Within PBE0, BiO3Tm in R3c (remark: 4f levels left out) is found to have a calculated band gap of 5.1 eV.

Within G0W0 with spin-orbit coupling, Ga2SbAs in I-42d is found to have a calculated band gap of 0.9 eV. Experiment gives GaAs0.5Sb0.5 (alloy, F-43m) a band gap of 0.81 eV.

Within HSE06, zabuyelite (CLi2O3) is found to have a calculated band gap of 7.1 eV. Experiment gives it an optical gap of 7.5 eV (roughly, between 7.1 and 7.6 eV by the onset's assumed shape, at 295 K, by reflection electron energy loss spectroscopy).

Within HSE06, As12Sn3Sr14 in R3 is found to have a calculated band gap of 1.5 eV.

C5Ta5Zr in C2/m was studied in r2SCAN, where its calculated band gap equals 0.0 eV.

La2O5Zn2 in Pnma was studied in HSE06, where its calculated band gap equals 3.5 eV.

LaMg4Pd in Cmcm was studied in r2SCAN, where its calculated band gap equals 0.0 eV.

N2NaNb in R-3m was studied in HSE06, where its calculated band gap equals 1.9 eV.

SeSi in Cmc21 was studied in HSE06, where its calculated band gap equals 1.3 eV.

La3AlS6 in Cmc21 was studied in HSE06, where its calculated band gap equals 3.1 eV.

MgO in F-43m was studied in r2SCAN, where its calculated band gap equals 4.3 eV. In experiments on MgO (Fm-3m), the band gap is 7.7 eV (approximate).

Within PBEsol, Cu2O2S2Sr2Zn in I4/mmm is found to have a calculated band gap of 0.7 eV. In the lab, it shows a band gap of 2.7 eV.

Within HSE06+D3, HfS3Sr in Pnma is found to have a calculated band gap of 1.3 eV.

AlNaTe2 in I-42d was studied in HSE06, where its calculated band gap equals 3.1 eV.

Within r²SCANh, beta-Ga2O3 in C2/m is found to have a calculated band gap of 4.0 eV. As measured, it has a band gap of 4.6 eV (β).

InN2Y in Pmma was studied in HSE06, where its calculated band gap equals 1.4 eV.

Within TASK, FNbO2 in Cc is found to have a calculated band gap of 3.3 eV. Experiment gives FNbO2 (alloy, Pm-3m) a band gap of 3.29 eV (UV-vis diffuse reflectance).

Ca2SiB2O7 in P-421m was studied in r²SCANh, where its calculated band gap equals 7.5 eV.

Within PBE0, La2O9Si3 in P63/m is found to have a calculated band gap of 7.0 eV.

Within HSE06, HgP2 in P63/mmc is found to have a calculated band gap of 0.5 eV.

Within HSE06, tetragonal O3PbTi in P4mm is found to have a calculated band gap of 2.9 eV.

Ba2CdTe3 in Pnma was studied in HSE06, where its calculated band gap equals 2.2 eV.

Within r²SCAN+rVV10, Y2PbTe in P4/mmm is found to have a calculated band gap of 0.0 eV.

Within r2SCAN, Zr5C4O in R-3m is found to have a calculated band gap of 0.0 eV.

β-Ga2Se3 in Cc was studied in HSE06, where its calculated band gap equals 2.1 eV. In experiments on Ga2Se3 (Cc), the band gap is 1.96 eV (β, 300 K, indirect, electroabsorption).

CaGeO3 in P-1 was studied in HSE06, where its calculated band gap equals 5.2 eV.

InMg8 in I4/mmm was studied in r2SCAN, where its calculated band gap equals 0.0 eV.

BO4ScSr in Pnma was studied in HSE06, where its calculated band gap equals 5.9 eV.

Within HSE06, huanzalaite (MgO4W) is found to have a calculated band gap of 4.9 eV. Measurements on it find a band gap of 4.06 eV (wolframite, monoclinic).

Cs2F6Ni in Fm-3m was studied in HSE06, where its calculated band gap equals 4.6 eV.

Within HSE06, CuMnO2 in C2/m is found to have a calculated band gap of 2.0 eV.

Within r²SCANh, Ag2HgS3SeSi in Cm is found to have a calculated band gap of 1.3 eV.